- rock-salt CdO: PBEsol+U volume 12.9 Å^3/atom; vs measured: volume = 12.95 Å³/atom (diffraction)
- Co2WGe2 (Fmmm): r2SCAN+rVV10 volume 13.1 Å^3/atom
- Al<sub>3</sub>CuZr<sub>3</sub>Si<sub>2</sub> (No. 189): DFT-r2SCAN volume 16.6 Å^3/atom
- Cu<sub>4</sub>AuHgSb<sub>2</sub>S<sub>8</sub> (No. 38): DFT-PBEsol volume 20.9 Å^3/atom
- Sn<sub>2</sub>Pb<sub>7</sub> (No. 162): OFR2 volume 29.4 Å^3/atom
- Tl2PtBr4 (P4/mmm): DFT-HSE06 volume 36.2 Å^3/atom
- CuAg<sub>4</sub>La<sub>5</sub> (No. 123): MACE-MPA-0 (machine-learned potential) volume 27.4 Å^3/atom
- MgInZn<sub>2</sub> (No. 2): HISS volume 19.3 Å^3/atom
- Mg2SeTe (P3m1): DFT-HSE06 volume 29.8 Å^3/atom
- In3Ga2P4Sb (Cm): MACE-MPA-0 (machine-learned potential) volume 25.9 Å^3/atom
- SrCaMgP2 (Cmc21): OFR2 volume 24.3 Å^3/atom
- V<sub>5</sub>Se<sub>2</sub>S<sub>2</sub> (No. 12): DFT-r2SCAN volume 14.9 Å^3/atom